{"compound": "(001)-oriented O₃SrZr surface", "space_group": "No. 62", "system": "11.5 Å thin film", "method": "DFT (PBEsol)", "calculated direct band gap [eV]": 3.762}
{"compound": "(001)-oriented CaMgO₄ surface", "space_group": "No. 14", "system": "10.3 Å thin film", "method": "r2SCAN meta-GGA", "calculated direct band gap [eV]": 3.810}
{"compound": "4H-S₂Sn", "space_group": "No. 186", "system": "2D form, N = 2 layers", "method": "r²SCAN+D3(BJ)", "calculated direct band gap [eV]": 1.995, "measured": "bulk S2Sn (CdI2 type (C6), P-3m1): smallest direct gap = 2.88 eV (direct transition, optical absorption)"}
{"compound": "GaInS₂", "space_group": "No. 186", "method": "PBE+D3(BJ)", "calculated direct band gap [eV]": 0.999}
{"compound": "alpha-O₅V₂", "method": "LDA+U", "calculated direct band gap [eV]": 2.400, "measured": "smallest direct gap = 2.3 eV (powder, diffuse reflectance)"}
{"compound": "2H-Te₂W", "space_group": "No. 194", "method": "SCAN", "calculated direct band gap [eV]": 1.067}
{"compound": "Br₃Cd₃Cl₅Hg", "space_group": "No. 8", "method": "PBEsol+D3(BJ)", "calculated direct band gap [eV]": 2.344}
{"compound": "(100)-oriented O₆Sr₂TiZr surface", "space_group": "No. 87", "system": "11.1 Å thin film", "method": "r²SCAN+D3(BJ)-ATM", "calculated direct band gap [eV]": 3.446}
{"compound": "(001)-oriented alpha-cristobalite O₂Si surface", "space_group": "No. 92", "system": "7.1 Å thin film", "method": "HSE06 hybrid DFT", "calculated direct band gap [eV]": 5.189, "measured": "bulk O2Si (P42/mnm): optical gap = 8.75 eV (single crystal, 290 K, optical absorption threshold)"}
{"compound": "HfO₄Zr", "system": "thin (010)-oriented layer, approximately 7 Å in thickness, {100}-oriented in the parent tetragonal frame, selenium in place of the outermost oxygen", "method": "HSE06 hybrid DFT", "remark": "doubtful: the step to a band edge, which was taken from another method's bands, may not hold here", "calculated direct band gap [eV]": 0.669}
{"compound": "α-PbO2-type SnO2", "space_group": "Pbcn", "method": "HSE06@PBE", "calculated direct band gap [eV]": 3.133, "measured": "SnO2 (Pbcn): band gap = 3.74 eV (film, optical transmission)"}
{"compound": "S₃Se₅Sn₄", "space_group": "No. 8", "system": "2D form, N = 2 layers", "method": "rVV10", "calculated direct band gap [eV]": 0.807}
{"compound": "Na3SbS4", "space_group": "I-43m", "system": "(001) surface, 17.8 Å film", "method": "HSE06@PBE", "calculated direct band gap [eV]": 3.098}
{"compound": "GaInO₄Zn", "space_group": "No. 160", "method": "HSE06@PBE", "calculated direct band gap [eV]": 2.862, "measured": "GaInO4Zn (R-3m): band gap = 3.27 eV (powder, optical gap)"}
{"compound": "(112̄0)-oriented SSeZn₂ surface", "space_group": "No. 156", "system": "5.8 Å thin film", "method": "HSE06@PBE", "calculated direct band gap [eV]": 3.610}
{"compound": "(112̄0)-oriented NaS₂Y surface", "space_group": "No. 166", "system": "6.0 Å thin film", "method": "PBE0@PBE", "calculated direct band gap [eV]": 3.642}